Zr2Ni2Sn in Cmmm was studied in AM05, where its atomic volume equals 17.1 Å³ per atom. Measurements on Zr2Ni2Sn (P4/mbm) find a volume of 17.05 Å³/atom (diffraction).

Within AM05, AlBAs2 in P-4m2 (ε_biax = -0.5% in the (001) plane) is found to have a calculated minimum direct energy gap of 0.615 eV.